At the HSE06 level, a neutral native potassium interstitial (K_{i}) in KLaTe2 [R-3m] (28-atom cell) shows a calculated largest Eg near the Fermi energy of 2.154 eV, a calculated ε(lowest unoccupied) − ε(highest occupied) of 0.000 eV, a total magnetic moment per cell of 1 Bohr magnetons and a largest atomic spin magnetic moment of 0.102 Bohr magnetons.
At the r²SCAN level, GaAlO3 [R3m] shows a calculated largest Eg near the Fermi energy of 3.316 eV and a calculated ε(lowest unoccupied) − ε(highest occupied) of 3.316 eV. Measurements on GaAlO3 (alloy, R-3c) find a band gap of 6.45 eV (film, XPS energy-loss onset).
At the HSE06 level, a neutral native antimony interstitial (Sb_{i}) in InGaAlSb3 [Cm] (36-atom cell) shows a calculated largest Eg near the Fermi energy of 0.215 eV and a calculated ε(lowest unoccupied) − ε(highest occupied) of 0.000 eV.
According to r²SCAN, zinc replacing aluminum (Zn_{Al}) in YInAlN3 [P3m1] (1 in 9) (remark: doubtful: the moment doesn't fit the electron count, so bands are partly filled on this k-mesh) has a calculated largest Eg near the Fermi energy of 2.032 eV and a calculated ε(lowest unoccupied) − ε(highest occupied) of 0.000 eV.
According to PBE0@PBE, ordered Sn0.5Ge0.5S [Pmn2_1] has a calculated largest Eg near the Fermi energy of 1.810 eV and a calculated ε(lowest unoccupied) − ε(highest occupied) of 1.810 eV.
According to PBEsol+D3(BJ), silicon replacing phosphorus (Si_{P}) in CaZn2P2 [C2/m] (under +1.5% of biaxial strain in the (11-20) plane, 12.5% Si) has a calculated largest Eg near the Fermi energy of 0.227 eV and a calculated ε(lowest unoccupied) − ε(highest occupied) of 0.000 eV.
According to r²SCAN, arsenic replacing selenium (As_{Se}) in Mg2CdSe2S [Cmc2_1] (8.33% As) has a calculated largest Eg near the Fermi energy of 1.581 eV and a calculated ε(lowest unoccupied) − ε(highest occupied) of 0.697 eV.
According to r²SCAN, phosphorus replacing selenium (P_{Se}) (site 2 of 2) in Zn3S2Se [Cm] (1 in 6) has a calculated largest Eg near the Fermi energy of 1.959 eV and a calculated ε(lowest unoccupied) − ε(highest occupied) of 0.000 eV.
According to GGA-PBE, Al substituting for Zn in CdZnSSe [Pmm2] (under +2% of biaxial strain in the (010) plane ({100} on the underlying tetragonal axes), 12.5% Al) has a calculated largest Eg near the Fermi energy of 0.865 eV and a calculated ε(lowest unoccupied) − ε(highest occupied) of 0.000 eV. In the lab, Cd0.5Zn0.5S0.5Se0.5 (wurtzite, P63mc) shows a band gap of 2.43 eV (film, 300 K, optical transmission).
According to LDA, sulfur replacing nitrogen (S_{N}) (site 3 of 4) in alpha-trigermanium tetranitride (1 in 16) has a calculated largest Eg near the Fermi energy of 1.297 eV and a calculated ε(lowest unoccupied) − ε(highest occupied) of 0.000 eV.
At the r²SCAN level, SnGeS3Se [P1] shows a calculated largest Eg near the Fermi energy of 2.333 eV and a calculated ε(lowest unoccupied) − ε(highest occupied) of 2.333 eV.
According to HSE06, ordered Sc0.8In0.2N [R-3m] has a calculated largest Eg near the Fermi energy of 1.476 eV and a calculated ε(lowest unoccupied) − ε(highest occupied) of 1.476 eV.
According to HSE06@PBE, neutral zinc on the cadmium site (Zn_{Cd}) in CdZn3S2Se2 [Cmm2] (32-atom cell) has a calculated largest Eg near the Fermi energy of 2.348 eV and a calculated ε(lowest unoccupied) − ε(highest occupied) of 2.348 eV.
According to PW91, As substituting for S (site 3 of 3) in a sheet of Hf4ZrS10 (10% As) has a calculated largest Eg near the Fermi energy of 0.620 eV and a calculated ε(lowest unoccupied) − ε(highest occupied) of 0.000 eV.
At the GGA-PBE level, a neutral Al vacancy (5-fold site) in AlBN2 [Cm] (under -0.5% of biaxial strain in the (001) plane (on the ordered crystal's own axes), 32-atom cell) shows a calculated largest Eg near the Fermi energy of 2.313 eV and a calculated ε(lowest unoccupied) − ε(highest occupied) of 0.261 eV.
According to GGA-PBE, neutral sulfur on the tellurium site (S_{Te}) in Ba4In2S5Te2 [P4/mbm] (26-atom cell) has a calculated largest Eg near the Fermi energy of 2.133 eV and a calculated ε(lowest unoccupied) − ε(highest occupied) of 2.133 eV.
According to HSEsol, YCuZnP2 [P3m1] has a calculated largest Eg near the Fermi energy of 0.353 eV and a calculated ε(lowest unoccupied) − ε(highest occupied) of 0.353 eV.
At the r²SCANh level, Li8SnO6 (octalithium stannate) [R-3] shows a calculated largest Eg near the Fermi energy of 5.665 eV and a calculated ε(lowest unoccupied) − ε(highest occupied) of 5.665 eV.
At the HSE06@PBE level, Bi substituting for Ge in GeS2 [C2/m] (1 in 12) shows a calculated largest Eg near the Fermi energy of 1.421 eV, a calculated ε(lowest unoccupied) − ε(highest occupied) of 0.686 eV, a total magnetic moment per cell of 0.999 Bohr magnetons and a largest atomic spin magnetic moment of 0.118 Bohr magnetons. Experimentally, undoped GeS2 (amorphous) has an optical gap of 3.07 eV (298 K, Tauc gap).
At the RPBE level, a neutral hydrogen interstitial defect (H_{i}) in monoclinic hafnium(IV) oxide [P2_1/c] (24-atom cell) shows a calculated largest Eg near the Fermi energy of 4.034 eV and a calculated ε(lowest unoccupied) − ε(highest occupied) of 0.000 eV. Measurements on undoped HfO2 (monoclinic, P21/c) find a band gap of 5.7 eV.
At the GGA-PBEsol level, phosphorus replacing carbon (P_{C}) (site 2 of 4) in 8H-carborundum (3.12% P) shows a calculated largest Eg near the Fermi energy of 0.964 eV and a calculated ε(lowest unoccupied) − ε(highest occupied) of 0.000 eV. As measured, undoped SiC (8H, P63mc) has a band gap of 2.86 eV (indirect, exciton gap).
According to GGA-PBEsol, indium replacing zinc (In_{Zn}) in ZnTe (zinc telluride) (1 in 16) has a calculated largest Eg near the Fermi energy of 1.024 eV and a calculated ε(lowest unoccupied) − ε(highest occupied) of 0.000 eV. Experiment gives undoped ZnTe (cubic, F-43m) a band gap of 2.26 eV (300 K).
According to BLYP, NaTaN2 [R-3m] has a calculated largest Eg near the Fermi energy of 1.356 eV and a calculated ε(lowest unoccupied) − ε(highest occupied) of 1.356 eV.
According to PBE0, the neutral indium vacancy (V_{In}) in ZnCdIn4O8 [F-43m] (28-atom cell) has a calculated largest Eg near the Fermi energy of 0.837 eV, a calculated ε(lowest unoccupied) − ε(highest occupied) of 0.000 eV, a total magnetic moment per cell of 3 Bohr magnetons and a largest atomic spin magnetic moment of 0.510 Bohr magnetons.
According to LDA, neutral molybdenum on the tungsten site (Mo_{W}) in ordered W0.5Mo0.5S2 [P-3m1] (48-atom cell) has a calculated largest Eg near the Fermi energy of 0.715 eV and a calculated ε(lowest unoccupied) − ε(highest occupied) of 0.715 eV. When undoped W0.5Mo0.5S2 (alloy, P63/mmc) is measured, the band gap is 1.4 eV (photoluminescence at ambient conditions).
According to HSE06, a neutral Al-on-P antisite in Al3NPAs [Imm2] (30-atom cell) (remark: doubtful) has a calculated largest Eg near the Fermi energy of 0.637 eV.
According to HSE06@PBE, the neutral molybdenum vacancy (V_{Mo}) in MgH2MoO5 [P-1] (36-atom cell) has a calculated largest Eg near the Fermi energy of 4.294 eV and a calculated ε(lowest unoccupied) − ε(highest occupied) of 4.294 eV.
According to r²SCAN+rVV10, zinc replacing indium (Zn_{In}) (site 2 of 2) in ScIn2AlO6 [R3] (25% Zn) has a calculated largest Eg near the Fermi energy of 3.429 eV and a calculated ε(lowest unoccupied) − ε(highest occupied) of 0.000 eV.
At the GGA-PBEsol level, chlorine replacing sulfur (Cl_{S}) in a sheet of PtSSe (1 in 12) shows a calculated largest Eg near the Fermi energy of 1.190 eV and a calculated ε(lowest unoccupied) − ε(highest occupied) of 0.000 eV.
According to HSE06, antimony replacing selenium (Sb_{Se}) (site 1 of 2) in WSeS (tungsten sulfide selenide) [C2/m] (1 in 8) has a calculated largest Eg near the Fermi energy of 1.286 eV and a calculated ε(lowest unoccupied) − ε(highest occupied) of 0.000 eV. When WSeS (P3m1) is measured, the optical gap is 1.84 eV (film, 1 layer, photoluminescence band centre).
According to LDA, neutral indium on the gallium site (In_{Ga}) (site 2 of 3) in In3Ga3Al2N8 [P3m1] (48-atom cell) has a calculated largest Eg near the Fermi energy of 0.485 eV and a calculated ε(lowest unoccupied) − ε(highest occupied) of 0.485 eV.
According to r²SCAN, bromine replacing tellurium (Br_{Te}) in LaTeCl [Pnma] (12.5% Br) has a calculated largest Eg near the Fermi energy of 1.318 eV and a calculated ε(lowest unoccupied) − ε(highest occupied) of 0.000 eV.